## Mg2S3Sr (space group P-3m1)
HSE06+BSE results
refractive index at 589 nm with excitons: 2.469

## ordered Ge0.25Si0.75O2 (space group Pmmm)
HSE06+BSE results
refractive index at 589 nm with excitons: 1.865

## BaMgS2 (space group Cmcm)
G0W0+BSE results
refractive index at 589 nm with excitons: 2.258

## Ag2Cl6InNa (space group R3)
G0W0+BSE results
refractive index at 589 nm with excitons: 1.915

## RbKH2Cl4 (space group I422)
HSE06+BSE results
refractive index at 589 nm with excitons: 1.768

## tetragonal silicon(IV) sulfide (space group I-42d), (100) plane strained biaxially by -1.6%
HSE06+BSE results
refractive index at 589 nm with excitons: 2.535

## cadmium selenate (CdSeO4) (space group Pmn2_1)
HSE06+BSE results
refractive index at 589 nm with excitons: 1.893

## 8H-carborundum (space group P6_3mc), uniaxial ε_[1-100] = +3%, ε⊥ = 0
HSE06+BSE results
refractive index at 589 nm with excitons: 2.749
measured: unstrained SiC (phase not stated): refractive index 2.65 (powder)

## CdO6SnTe (space group P312)
HSE06+BSE results
refractive index at 589 nm with excitons: 2.053

## BNaS4Si (space group I-4)
HSE06+BSE results
refractive index at 589 nm with excitons: 2.463

## Al2GaN3 (space group P6_3mc), pressure: 4 GPa
HSE06+BSE results
refractive index at 589 nm with excitons: 2.252
measured: Al2GaN3 (alloy, P63mc): refractive index 2.174 (film, in the basal plane, prism coupling at 632.8 nm)

## Al2BGaN4 (space group I-4)
HSE06+BSE results
refractive index at 589 nm with excitons: 2.272

## zinc metasilicate (ZnSiO3) (space group R3c)
G0W0+BSE results
refractive index at 589 nm with excitons: 1.902
measured: ZnSiO3 (amorphous): refractive index 1.65 (at 589 nm)

## O6SbScSr2 (space group I4/m)
HSE06+BSE results
refractive index at 589 nm with excitons: 2.070

## KTaO3 (space group Pm-3m), +1.5% uniaxial strain along [110]
HSE06+BSE results
refractive index at 589 nm with excitons: 2.388
measured: unstrained KTaO3 (Pm-3m): refractive index 2.152 (single crystal, refractive index at 1539 nm)

## Br3CaPZn2 (space group Pm)
G0W0+BSE results
refractive index at 589 nm with excitons: 2.237

## B2Ba2CdO6 (space group C2/m), ε_[010] = +3%, uniaxial
G0W0+BSE results
refractive index at 589 nm with excitons: 1.876

## wurtzite beryllium telluride (space group P6_3mc), (0001) plane strained biaxially by -1.2%
HSE06+BSE results
refractive index at 589 nm with excitons: 2.955
measured: unstrained BeTe (F-43m): refractive index 2.65 (at 589 nm)

## Al4CO4 (space group Cmc21)
HSE06+BSE results
refractive index at 589 nm with excitons: 1.904
measured: Al4CO4 (orthorhombic): refractive index 1.985 (at 589 nm, least principal value)

## BaSiP2O8 (space group C2/m), -3% uniaxial strain along [010], other dimensions held
HSE06+BSE results
refractive index at 589 nm with excitons: 1.735

## gallium monoselenide (GaSe) (space group P6_3/mmc), in the GaS lattice
G0W0+BSE results
refractive index at 589 nm with excitons: 3.098
measured: unstrained GaSe (phase not stated): refractive index 2.6 (mid-infrared)

## strontium metasilicate (SrSiO3) (space group Pm-3m), ε_[110] = +1.5%, uniaxial
HSE06+BSE results
refractive index at 589 nm with excitons: 1.997
measured: unstrained SrSiO3 (monoclinic): refractive index 1.637 (at 589 nm, larger of two listed indices)

## PbClI (space group P3m1)
HSE06+BSE results
refractive index at 589 nm with excitons: 2.633

## wurtzite gallium mononitride, ε_[11-20] = -1.2%, uniaxial
G0W0+BSE results
refractive index at 589 nm with excitons: 2.489
measured: unstrained GaN (wurtzite, P63mc): refractive index 2.35 (at 1000 nm)